First-principles data

When RuSi₂ (P4/mmm, #123) is calculated with PBEsol+SOC, the density of states within about 0.2 eV of the Fermi energy is 0.274 states/eV per atom.

When Ag2CuAl2 (I4/mmm) is calculated with HISS, the calculated electronic band gap is 0.00 eV.

We ran PBEsol on Au₂CdGeS₄ (Pmn2₁, #31) (-0.8% isotropic strain within the (100) plane) and found that its energy difference ΔE with respect to the unstrained lattice is 0.637 meV atom⁻¹ and its average in-plane stress (tensile positive) is -0.508 GPa.

When Co₄IrNi₃ (P3m1, #156) is calculated with LDA, the net magnetization is 1.03 μB/atom.

When AlNi₆Te₂ (I4mm, #107) is calculated with MS-PBEl, the density of states within about 0.2 eV of the Fermi energy is 0.609 states/eV per atom.

When Ga₂SrZn (Cmcm, #63) is calculated with MACE-MPA-0 (machine-learned potential), the Hill shear modulus is 16.33 GPa, the Hill-averaged Young's modulus is 42.95 GPa, the Poisson's ratio (Voigt–Reuss–Hill average) is 0.315, the longitudinal sound speed in the polycrystalline material is 3.285 km s⁻¹, the speed of sound (shear waves, polycrystal) is 1.708 km s⁻¹ and the Debye temperature from elastic constants is 204.1 K.

When CuGa₂Mg₄Zn (R-3m, #166) is calculated with PBEsol, the enthalpy of formation is -0.09 eV per atom.

We ran rVV10 on C₄H₃N₃ (Pc, #7) (+4.5% [001] uniaxial strain, lateral dimensions fixed) and found that its harmonic average of the effective mass of holes over crystal directions is 5.056 m0, its energy difference ΔE with respect to the unstrained lattice is 3.605 meV atom⁻¹ and its axial stress under uniaxial loading (tensile positive) is 2.167 GPa.

When BiCo₂O₆ (P-31m, #162) is calculated with r2SCAN, the net magnetization is 0.15 μB/atom.

When NSnTi₂ (P6₃/mmc, #194) is calculated with PET-OMat-S (machine-learned potential), the enthalpy of formation is -1.12 eV per atom.

We ran HSE06 on monoclinic AlNbO4 (C2/m) (+1.5% uniaxial strain along [010]) and found that its average volume per atom is 11.8 Å³ per atom.

We ran rVV10 on C5H12Cl2N4OZn (P-1) (at 3 GPa) and found that its calculated minimum direct energy gap is 4.159 eV.

When gamma-magnesium orthogermanate (at 2.5 gigapascals) is calculated with r2SCAN, the average volume per atom is 9.9 Å³ per atom. In the lab, Mg2GeO4 (Fd-3m) at ambient pressure shows a volume of 10.01 Å³/atom (diffraction).

We ran LDA on AsBaPd (P-6m2, #187) and found that its enthalpy of formation is -0.95 eV per atom.

When a sheet of Pb2SSe (+0.8% biaxial strain in its plane) is calculated with HSEsol, the calculated minimum direct energy gap is 1.874 eV.

When Ag₂GeHgSeTe₃ (Ama2, #40) is calculated with r2SCAN, the average volume per atom is 30.8 Å³ per atom.

When MnFe4Pt3Pd4 (Pmmm) (on the lattice of MnFe4Pt3Ni4) is calculated with r2SCAN, the net magnetization is 1.56 μB/atom.

We ran PBEsol on BrCsFeI₂ (C2/m, #12) (moments aligned in the same direction) and found that its largest local magnetic moment (spin contribution) is 3.192 μ_B.

We ran PBEsol on 2H-barium nickelate (+2% biaxial (0001) strain at constant perpendicular cell length) (remark: doubtful: two programs disagree under PBEsol) and found that its energy difference ΔE with respect to the unstrained lattice is 6.457 meV atom⁻¹.

We ran r2SCAN on Cu₂Se₃Si (Cc, #9) (+2.25% biaxial (010) strain at constant perpendicular cell length) and found that its average in-plane stress (tensile positive) is 3.322 GPa.

We ran HSE06 on Ta4Si3P (R-3m) and found that its enthalpy of formation is -0.22 eV per atom.

When InMnNb₂ (P4/mmm, #123) is calculated with PBEsol+DMFT, the largest persistent d-electron local moment in the paramagnet is 0.285 μ_B, the max. d-shell μ_inst is 1.885 μ_B and the QP mass enhancement is 1.234.

When CuHfRhZn (I-4m2, #119) is calculated with OFR2, the average volume per atom is 14.6 Å³ per atom.

We ran MACE-MPA-0 (machine-learned potential) on Hf4MoWPb2 (P4/mmm) (remark: doubtful: it relaxed to a cell whose proportions differ from the given one's by over 8%; without LO-TO splitting) and found that its highest-frequency Γ mode without LO–TO splitting is 144 cm-1.